Calculations on CuGaAsBr (space group I2_12_12_1, No. 24) with HSE06 yield a theoretical band-gap energy of 1.00 eV. Calculations on ZrSnO4 (space group C2, No. 5) (under biaxial strain of +0.5% in the (001) plane) with MACE-MPA-0+D3(BJ) (machine-learned potential) yield a mean atomic volume of 23.3 Å³/atom. Calculations on Ge2SSe (space group R-3m, No. 166) with LDA yield a ΔHf of -0.30 eV atom⁻¹. Calculations on zinc-blende InP (space group F-43m) (+2.4% biaxial strain in the (001) plane) with PBEsol yield a me* of 0.04 m_0. When unstrained InP (F-43m) is measured, the electron mass is 0.079 m_e (interband magnetooptic transitions). With PBE, we obtain for La2RuVO6 (space group P4/mmm, No. 123) (under an applied pressure of 5 GPa) a (V − V0)/V0 of -2.528 %. Calculations on SrAuAs (space group P63/mmc) (-1.5% biaxial strain in the (10-10) plane) with vdW-DF-C09 yield a lowest optical-branch frequency at the BZ center (negative for an imaginary mode) of 36.40 cm-1. With PBE, we obtain for HfMo2N3 (space group C2/m, No. 12) (+1.6% strain along [010], no Poisson relaxation) a N(E) within ~0.4 eV of EF of 0.374 states/eV per atom, an elastic strain energy of 3.533 meV per atom and a longitudinal stress in uniaxial tension (+) or compression (−) of 7.314 GPa. Calculations on CdHgTe2 (space group P3m1, No. 156) with PBEsol yield a ΔHf of -0.27 eV atom⁻¹. With PBEsol, we obtain for aluminum arsenide (under biaxial strain of +0.75% in the (001) plane) (remark: without LO-TO splitting) a top zone-centre optical mode of 351 cm-1. In experiments on unstrained AlAs (zinc blende, F-43m), the highest zone-centre phonon is 363 cm⁻¹ (Raman). Calculations on nickel(II) sulfide (space group Fm-3m, No. 225) with PBE yield a length of lattice vector a of 4.738 Å, a ρ_calc of 5.669 g/cm^3, a mean nearest-neighbour distance of 2.369 Å, a shortest bond length from Ni to its first coordination sphere of 2.369 Å and a maximum first-shell bond length around nickel of 2.369 Å. In the lab, NiS (γ, R3m) shows a density of 5.34 g/cm³ (powder, 303 K, printed as relative density). Calculations on Cr3Fe3Sn2 (space group Amm2, No. 38) with PBE yield a N(E) within ~0.2 eV of EF of 0.826 states/eV per atom, a spin polarization near EF of 13.97 % and a largest single-site spin moment (m_max) of 2.030 Bohr magnetons. With GFN1-xTB (tight binding), we obtain for a sheet of WSSe (+1% uniaxial strain along the shortest lattice vector) a harmonic average of the effective mass of holes over crystal directions of 0.724 m_0, an elastic strain energy of 1.016 meV per atom and an in-plane uniaxial stress (+ tensile, − compressive) of 1.054 N/m. With HSE06@PBE, we obtain for Ca3PF3 (space group Pm-3m, No. 221) a theoretical band-gap energy of 3.43 eV. Calculations on a sheet of AlHO2 with PBE (remark: doubtful; without LO-TO splitting) yield a top zone-centre optical mode of 1557 cm-1. Calculations on SrAs2O6 (space group P-31m, No. 162) (under an applied pressure of 4 GPa) with GLLB-SC yield a theoretical band-gap energy of 6.64 eV. With PBEsol, we obtain for Ir2Cu3Al3 (space group P-6m2, No. 187) (under an applied pressure of 6 GPa) a theoretical band-gap energy of 0.00 eV.